Calculated properties

At the HSE06+D3(BJ) level, HfSnPtSe6 (hafnium tin platinum selenide) (space group R3) (+1.2% (0001) biaxial strain) shows a calculated lowest direct bandgap of 1.580 eV, a total energy per atom referenced to zero strain of 2.566 meV/atom and a mean in-plane stress (negative in compression) of 1.455 GPa.
According to HSE06 hybrid DFT, Cd5SSe3Te (space group R3m) (at 4 GPa) has a relative volume change of -6.755 %.
At the HSE06 hybrid DFT level, Ge2Pb5C (space group Pmm2) (remark: doubtful: it relaxed to a cell whose proportions differ from the given one's by over 8%) shows a lowest zone-center optical phonon frequency (negative if imaginary) of 13.07 cm^-1.
According to MS0, Pd2NiRu5 (space group I4/mmm) (remark: doubtful: it includes the strain energy of another functional's geometry) has a formation energy per atom of 0.22 eV per atom.
At the PET-MAD-S 1.6 (machine-learned potential) level, the Pt-Ag compound Pt3Ag (space group Cmmm) shows an average volume per atom of 15.7 Å3/atom. When Pt3Ag (Pm-3m) is measured, the volume is 14.83 Å³/atom (diffraction).
According to PET-OMat-S (machine-learned potential), LiCaAs (space group P-6m2) has a G_VRH of 26.40 GPa, an isotropic Young's modulus in the Voigt–Reuss–Hill (VRH) scheme of 65.39 GPa, an elastic constant C11 of 96.41 GPa, an elastic constant C12 of 29.22 GPa, an elastic constant C13 of 8.69 GPa and an elastic constant C33 of 91.56 GPa.
According to PET-OMAD-S (machine-learned potential), Hf3ZrIr4As4 (space group P-43m) has a formation energy per atom of -0.85 eV per atom.
At the Stillinger-Weber (force field) level, Cd5S4Se (space group R3m) (at 2 GPa) (remark: without LO-TO splitting) shows a maximum zone-center phonon frequency (no LO-TO splitting) of 388 cm^-1.
At the HSE06 hybrid DFT level, Ta2NbSn3Se6 (space group P-62m) shows a formation energy per atom of -0.71 eV per atom.
At the HISS level, KMgCdInSe2S2 (space group C2) shows a calculated E_gap of 2.91 eV.
At the DFT-LDA level, TiTa2W3 (space group P-3m1) (remark: doubtful: it includes the strain energy of another functional's geometry) shows a formation energy per atom of -0.05 eV per atom.
According to DFT (PBEsol), RaSrSTe (space group R3m) has a θD^el of 199.2 K.
At the MS2 level, RbLiS (rubidium lithium sulfide) (space group P-6m2) shows an average volume per atom of 24.8 Å3/atom. Experimentally, RbLiS (P4/nmm) has a volume of 23.67 Å³/atom (diffraction).
According to r2SCAN meta-GGA, cubic double perovskite strontium aluminum niobate (-0.8% strain applied along the [110] axis) has a low-frequency dielectric constant of 25.2. In the lab, unstrained Sr2AlNbO6 (Fm-3m) shows a static permittivity of 18.7 (polycrystal, 90 K, capacitance bridge).
According to HSE06 hybrid DFT, CdGa4P4Se (space group R3m) has a calculated E_gap of 2.11 eV.
According to SOGGA, Na2CdSTe (space group P3m1) has a lowest zone-center optical phonon frequency (negative if imaginary) of 80.72 cm^-1, an average high-frequency dielectric constant of 6.276 and a n∞ (orientational average) of 2.505.
According to B3PW91, CdTlPSe (space group R3m) has a calculated E_gap of 0.58 eV.
At the r2SCAN meta-GGA level, cubic calcium metasilicate perovskite (space group Pm-3m) (+3% (110) biaxial strain) (remark: without LO-TO splitting) shows a maximum zone-center phonon frequency (no LO-TO splitting) of 715 cm^-1.
According to PET-OMAD-S (machine-learned potential), InGa2SbAs2 (space group Cm) has a G_VRH of 28.46 GPa, an isotropic Young's modulus in the Voigt–Reuss–Hill (VRH) scheme of 72.65 GPa, a Poisson's ratio (Voigt–Reuss–Hill average) of 0.276, an empirically predicted hardness HV of 4.298 GPa, a polycrystalline longitudinal elastic wave velocity vl of 4.081 km s⁻¹ and a vt (polycrystal) of 2.269 km s⁻¹.
According to r²SCAN+rVV10, ZrNb2Te6 (zirconium niobium telluride) (space group P-31m) (in the unit cell of ZrTi2Te6) (remark: without LO-TO splitting) has a maximum zone-center phonon frequency (no LO-TO splitting) of 228 cm^-1.
According to vdW-DF-cx, NbWS4 (niobium tungsten sulfide) (space group Amm2) has an electronic DOS in a window of about ±0.2 eV centered on the Fermi energy of 0.438 states/eV per atom.
At the r2SCAN meta-GGA level, BaIn2P2 (barium indium phosphide) (space group R-3m) shows a hole conductivity effective mass (directional harmonic mean) of 0.115 mₑ.
According to DFT (PBEsol), MgZnTe2 (magnesium zinc telluride) (space group P-4m2) (-1.5% (001) biaxial strain) has a low-frequency dielectric constant of 9.6.
At the mBEEF level, Al3P2Sb (space group P3m1) (-0.8% strain applied along the [11-20] axis) shows an average volume per atom of 23.0 Å3/atom.